Simulation summary

formula, symmetry, system, expt., theory, calculated energy band gap [eV]
wolframite-type magnesium wolframate(001) surface, P2/c, 9.9 Å thin film, "bulk MgWO4 (wolframite, monoclinic, P2/c): band gap 4.06 eV", HSE06@PBE, 5.04
HgY, Pm-3m, -, -, LDA, 0.00